First-principles data

NiAs-type molybdenum mononitride, +0.75% uniaxial strain along [0001] by SevenNet-l3i5 (machine-learned potential) => average volume per atom 10 A^3/atom; vs expt.: unstrained MoN (P63mc): volume = 10.01 Å³/atom (diffraction)
cubic LAO (Pm-3m) by LDA => lowest ω$_{opt}$(Γ) (< 0 if imaginary) 163.7 cm-1
Sc$_3$InAl$_3$N$_7$ (I4mm), +6.75% shear strain between [110] and [001] by PBEsol (remark: doubtful: the gap is so narrow that the bands may be inverted) => conduction-band effective mass 0.29 mₑ
calcium fluoride (Fm-3m) by r2SCAN (remark: without LO-TO splitting) => top zone-centre optical mode 330 cm-1; vs expt.: highest zone-centre phonon = 320 cm⁻¹ (fluorite, Raman spectroscopy)
Al$_2$B$_2$N$_3$As (Pmm2) by PBE => hole eff. mass (directional harmonic avg.) 0.664 mₑ
Ti$_2$CN (R-3m), +4.5% shear strain between [0001] and [11-20] by optB88-vdW => D(E) averaged from about 0.2 eV below to about 0.2 eV above E$_F$ 0.339 states/eV per atom, Fermi velocity averaged over the Fermi surface 5.771 10⁵ m/s
beta-silicon nitride (P6$_3$/m), +1.2% uniaxial strain along [1-100] by PBE (remark: without LO-TO splitting) => top zone-centre optical mode 1022 cm-1; vs expt.: unstrained Si3N4 (P63/m): highest zone-centre phonon = 1047 cm⁻¹ (Raman)
TiGe (F-43m) by PBEsol => ρ$_{calc}$ 4.185 g cm⁻³, average nearest-neighbor distance 2.495 Å, cell parameter a 5.762 Å, average distance from the Ti site to its 4 nearest neighbors 2.495 Å; vs expt.: TiGe (orthorhombic, Pmm2): density = 5.86 g/cm³
ordered Na$_{0.5}$Li$_{0.5}$GeTaO$_5$ (C2) by PBEsol => smallest first-neighbour distance of tantalum 1.947 Å, d$_{max}$ from Ta to its first coordination shell 2.015 Å
gallium(II) selenide, two-dimensional crystal by optB88-vdW (remark: without LO-TO splitting) => top zone-centre optical mode 300 cm-1
ordered PbZr$_{0.5}$Ti$_{0.5}$O$_3$ (Pmm2), +4.5% biaxial strain in the (001) plane, other dimensions held by PBEsol (remark: doubtful: the cells may differ in a second way, such as a distortion that only some of them made, so their differences needn't come from the stated change) => hole eff. mass (directional harmonic avg.) 0.639 mₑ, strain energy per atom 42.79 meV/atom
HfZr3C3N (R3m), +2.4% biaxial strain in the (0001) plane by rev-vdW-DF2 => D(E) averaged from about 0.2 eV below to about 0.2 eV above E$_F$ 0.154 states/eV per atom
EuSnNAs (P3m1) by PBE => Fermi velocity averaged over the Fermi surface 2.192 10⁵ m/s, highest spin moment of any atom 6.559 Bohr magnetons
AlB$_5$N$_6$ (Amm2) by r²SCAN+D3(BJ) (remark: doubtful: it includes the strain energy of another functional's geometry) => ΔH$_f$ -1.2 eV atom⁻¹
Ta$_3$CN$_2$ (Amm2), -1% biaxial strain in the (001) plane by PBE => cell parameter a 2.906 Å, cell parameter along the b axis 9.140 Å, cell length c 5.260 Å, ρ$_{calc}$ 13.86 g cm⁻³, average nearest-neighbor distance 2.096 Å, smallest first-neighbour distance of tantalum 2.044 Å
Cr$_4$VN$_5$ (R-3m) by PET-OMat-S (machine-learned potential) (remark: without LO-TO splitting) => top zone-centre optical mode 590 cm-1